Bi₂SnCdCu₂ in #115 by r²SCAN → cell volume per atom 23 Å³ per atom
ordered Pb₅MgTe₁.₅Se₃S₁.₅ in #139 by PBEsol → cell volume per atom 28 Å³ per atom
CuBa₂O₂F₂ in #139 by r²SCAN → cell volume per atom 16 Å³ per atom
GaCoFeSi in #216 by PBEsol → cell volume per atom 11 Å³ per atom
ordered NbMo₂.₅W₀.₅ in #71 by MACE-MPA-0 (machine-learned potential) → cell volume per atom 16 Å³ per atom
KBS2 in R-3c by PET-OMat-S+D3(BJ) (machine-learned potential) → cell volume per atom 24 Å³ per atom [observed: volume 24.41 Å³/atom (diffraction)]
CoNbGe in #186 by PBEsol → cell volume per atom 14 Å³ per atom
Ga₂NiIr₂Zr₃Mg in #38 by r²SCAN → cell volume per atom 17 Å³ per atom
ordered In₀.₂₅Al₀.₇₅Sb₀.₂₅As₀.₇₅ in #25 by r²SCAN → cell volume per atom 26 Å³ per atom
Ba2SrNBi in P4/mmm by r²SCAN → cell volume per atom 32 Å³ per atom
ordered Mg₀.₅Cd₀.₅Se in #115 by r2SCAN+D3(BJ)-ATM → cell volume per atom 27 Å³ per atom
ordered Hg₀.₂₅Zn₀.₇₅S₀.₇₅Te₀.₁₂₅Se₀.₁₂₅ in #6 by PBEsol → cell volume per atom 22 Å³ per atom